First-principles data

PBEsol run on Ga4Mn (R-3m) finished: DOS within ~0.4 eV of EF = 0.369 states/eV per atom, maximum spin magnetic moment on a single atom = 1.039 μ_B; vs observed: Ga4Mn (cubic PtHg4 type, Im-3m): ordered moment = 0.8 μB (for Mn, 1.5 K, neutron powder diffraction)
LDA run on bct Sn (I4/mmm) finished: DOS within ~0.4 eV of EF = 0.532 states/eV per atom
PBE+D3(BJ) run on ordered TiS1.5Se0.5 (P3m1) (remark: doubtful: the average over energy may be far from the value at the Fermi level itself, and can even change the other way) finished: DOS within ~0.4 eV of EF = 0.408 states/eV per atom
r2SCAN run on PtSrSb (P-6m2), neutral Sb-on-Pt antisite, under +0.75% of biaxial strain in the (0001) plane (on the ordered crystal's own axes), 24-atom cell finished: DOS within ~0.4 eV of EF = 0.396 states/eV per atom
r2SCAN run on monoclinic barium bismuthate (C2/m) finished: DOS within ~0.4 eV of EF = 0.036 states/eV per atom
LDA run on ZnPd (R-3m), neutral Zn-on-Pd antisite, 32-atom cell finished: DOS within ~0.4 eV of EF = 0.359 states/eV per atom
PBE run on Cr3Si (trichromium silicide) (Pm-3n), Cr-site Nb, 16.7% Nb finished: DOS within ~0.4 eV of EF = 0.686 states/eV per atom
PBE+D3(BJ) run on Cu2SrO3 (Pmmn) finished: DOS within ~0.4 eV of EF = 0.312 states/eV per atom
r2SCAN+rVV10 run on BiIn7Au4 (Amm2), In-site Sn (site 5 of 5), 14.3% Sn finished: DOS within ~0.4 eV of EF = 0.330 states/eV per atom
r2SCAN run on Al2RuNb (I-4m2), Ru-site Pt, 1 in 8 finished: DOS within ~0.4 eV of EF = 0.494 states/eV per atom
PBE run on Al5InAs6 (P-3m1), As-site Ge (site 2 of 3), 1 in 18 finished: DOS within ~0.4 eV of EF = 0.327 states/eV per atom
r2SCAN run on SnCdPbTe3 (P3m1), neutral Te monovacancy (next to 3 Pb and 3 Sn), 24-atom cell finished: DOS within ~0.4 eV of EF = 0.226 states/eV per atom
SCAN run on Al3Rh2Ru (P-3m1) finished: DOS within ~0.4 eV of EF = 0.193 states/eV per atom
r2SCAN run on AuSrSi3 (I4mm), Au-site Ag, 1 in 5 finished: DOS within ~0.4 eV of EF = 0.263 states/eV per atom
PBEsol run on Al6TiTa (P-6m2) finished: DOS within ~0.4 eV of EF = 0.561 states/eV per atom
revPBE run on GaW4S8 (F-43m) (remark: doubtful) finished: DOS within ~0.4 eV of EF = 0.374 states/eV per atom